Computed values

According to DFT-HSE06, Ti2ZrMoSe8 [C2/m] (remark: doubtful: it includes the strain energy of another functional's geometry) has a formation energy of -1.1 eV/atom. According to DFT-r2SCAN, LuFe4B [P6/mmm] has a N(E) within ~0.4 eV of EF of 0.480 states/eV per atom, a near-EF spin polarization of -29.58 % and a largest local spin magnetic moment μ_spin of 2.765 μB. At the HSEsol+SOC level, the Rb2TeCl2Br4(101) surface [I4/m] (6.1-Å-thick slab) (remark: doubtful: it includes the strain energy of another functional's geometry) shows an E_surf of 0.0 J/m². When FeGe (cubic B20, P213) is measured, the bulk modulus is 135 GPa (230 K, high-pressure synchrotron powder diffraction). According to DFT-r2SCAN, FeGe (iron germanide) [Pm-3m] (remark: doubtful) has a bulk modulus of 209 GPa. According to PET-OMat-S (machine-learned potential), Bi at the Sn position (Bi_{Sn}) in SnSb11 [P3m1] (1 of 4 replaced) has a ΔE_sub of -0.1 eV. In the lab, undoped LaZrNO2 (Pnma) shows a band gap of 2.8 eV. At the DD-PBE0 level, a neutral missing O atom (V_{O}) in LaZrNO2 [Pnma] (calculated in a cell of 40 atoms) shows a computed largest Eg near the Fermi energy of 1.484 eV and a computed HOMO-LUMO gap of 0.874 eV. At the PBEsol+D3(BJ) level, the Rb2SrSnTe4(001) surface [I-42m] (11.9-Å-thick slab) shows an ionization potential of 4.9 eV. According to DFT-HSE06, the neutral Sc self-interstitial (Sc_{i}) in ScFe2SnO6 [R3] (calculated in a cell of 40 atoms) (remark: doubtful: the run may have ended in a false, metastable or unconverged electronic or spin state) has a N(E) within ~0.4 eV of EF of 0.108 states/eV per atom, a near-EF spin polarization of -81.39 % and a largest local spin magnetic moment μ_spin of 3.732 μB.